First-principles data

Experimentally, Bi2Te3 (R-3m) has a shear modulus of 18 GPa (polycrystal, 300 K, resonant ultrasound), a Young's modulus of 47 GPa (polycrystal, 300 K, resonant ultrasound), a C11 of 68.47 GPa (single crystal, 300 K, sound velocity), a C12 of 21.8 GPa (280 K, ultrasound) and a C13 of 27.04 GPa (single crystal, 300 K). Within r2SCAN+D3, rhombohedral Bi2Te3 (R-3m) is found to have a shear modulus (isotropic average) of 18.2 GPa, a Young's modulus (isotropic average) of 45.0 GPa, an effective isotropic Poisson ratio of 0.239, an elastic stiffness constant C11 of 69.4 GPa, an elastic stiffness constant C12 of 18.2 GPa and an elastic stiffness constant C13 of 17.7 GPa. When CuInTe2 (I-42d) is measured, the volume is 29.33 Å³/atom (diffraction). Within vdW-DF-cx, chalcopyrite CuInTe2 is found to have an average volume per atom of 30.0 A^3/atom. Experiment gives HoRh2 (Fd-3m) a volume of 17.06 Å³/atom (diffraction). cubic Laves phase HoRh2 was studied in vdW-DF3-opt2, where its average volume per atom equals 17.3 A^3/atom. Experiment gives Ga4SnS7 (Pc) a band gap of 3.1 eV. Within G0W0@r2SCAN, Ga4SnS7 (Pc) (on the r2SCAN structure) is found to have a calculated band gap of 3.76 eV. Measurements on Co2FeGa (Fm-3m) find a = 5.741 Å (polycrystal, 295 K, powder X-ray diffraction). Within r2SCAN0, Heusler Co2FeGa is found to have a cell length a of 5.861 Å. chalcopyrite AgFeSe2 (I-42d) was studied in r2SCAN+D3, where its average volume per atom equals 23.5 A^3/atom. When ZnS (F-43m) is measured, the longitudinal speed of sound is 5.51 km/s (β), the transverse speed of sound is 2.56 km/s (sphalerite) and the Debye temperature is 315 K (cubic, 300 K). zinc-blende ZnS (F-43m) was studied in DFT-LDA, where its longitudinal sound speed equals 5.59 km s⁻¹, its transverse speed of sound equals 2.93 km s⁻¹ and its Debye temp. equals 364 K. double perovskite Ba2MgWO6 (Fm-3m) was studied in vdW-DF-cx, where its ΔHf equals -2.93 eV per atom. When K3B6O10Br (R3m) is measured, the volume is 13.08 Å³/atom (293 K, diffraction). Within revPBE+D3, K3B6O10Br (R3m) is found to have an average volume per atom of 13.3 A^3/atom. Experimentally, BaS (Fm-3m) has an electronic permittivity of 4.64 (rock-salt). Within r2SCAN with spin-orbit coupling, by independent particles and with the shift to HSE06's gap, B1 BaS (on the r2SCAN+rVV10 structure) is found to have an optical dielectric constant of 4.38. Measurements on Eu3In2P4 (Pnnm) find a volume of 25.59 Å³/atom (90 K, diffraction). Eu3In2P4 (Pnnm) was studied in r2SCAN+rVV10, where its average volume per atom equals 24.8 A^3/atom. Within HSE06 hybrid DFT, Ba2CuTeO6 (C2/m) is found to have a calculated lowest direct bandgap of 3.61 eV. Measurements on LaNbO4 (C2/c) find a volume of 13.85 Å³/atom (diffraction). Within revPBE+D3, m-LaNbO4 is found to have an average volume per atom of 14.1 A^3/atom. Experiment gives NbIr (P4/mmm) a = 2.85, c = 3.861 Å (diffraction). Within PBE+D3, CuAu-type NbIr is found to have a cell length a of 2.842 Å and a cell length c of 3.860 Å. Within r2SCAN+D3, CrBr3 (R-3) (remark: D3 may have made this false; the highest polar mode's) is found to have a TO phonon wavenumber at the Brillouin zone centre of 305 cm⁻¹. Experiment gives Bi12SiO20 (I23) a shear modulus of 33 GPa, a Young's modulus of 84 GPa, a Poisson's ratio of 0.28, a C11 of 128 GPa (295 K) and a C12 of 29.7 GPa (cubic, single crystal, 298 K). Within r2SCAN+rVV10, Bi12SiO20 (I23) is found to have a shear modulus (isotropic average) of 36.0 GPa, a Young's modulus (isotropic average) of 92.2 GPa, an effective isotropic Poisson ratio of 0.281, an elastic stiffness constant C11 of 142 GPa, an elastic stiffness constant C12 of 33.9 GPa and an elastic stiffness constant C13 of 33.9 GPa. As measured, NdPO4 (P21/c) has a bulk modulus of 127 GPa (polycrystal). Within B3LYP, NdPO4 (P21/c) is found to have a bulk modulus B of 116 GPa. Experiment gives YN (Fm-3m) a volume of 14.65 Å³/atom (diffraction). rock-salt YN (Fm-3m) was studied in DFT (PBE), where its average volume per atom equals 14.8 A^3/atom. When Ni2B (I4/mcm) is measured, a = 4.98, c = 4.24 Å (CuAl2 type (C16)). Ni2B (I4/mcm) was studied in vdW-DF3-opt2, where its cell length a equals 4.947 Å and its cell length c equals 4.248 Å. Experiment gives YTiO3 (Pnma) a = 5.689, b = 7.609, c = 5.335 Å (293 K, diffraction, on the paper's own axes). perovskite YTiO3 (Pnma) was studied in SCAN, where its cell length a equals 5.703 Å, its b-axis length equals 7.582 Å and its cell length c equals 5.302 Å. Within SCAN, Bi4Si3O12 (I-43d) is found to have a bulk modulus B of 67 GPa. In experiments on PbFeO(BO3) (Pnma), the volume is 12.43 Å³/atom (diffraction). Within r2SCAN meta-GGA, PbFeO(BO3) (Pnma) is found to have an average volume per atom of 12.6 A^3/atom. Measurements on Ni (Fm-3m) find a = 3.52 Å (cubic, 300 K). Within vdW-DF3-opt2, gamma-Ni is found to have a cell length a of 3.491 Å. Experiment gives ScF3 (Pm-3m) a = 4.013 Å (300 K, diffraction). Within MS2, ScF3 (Pm-3m) is found to have a cell length a of 4.034 Å.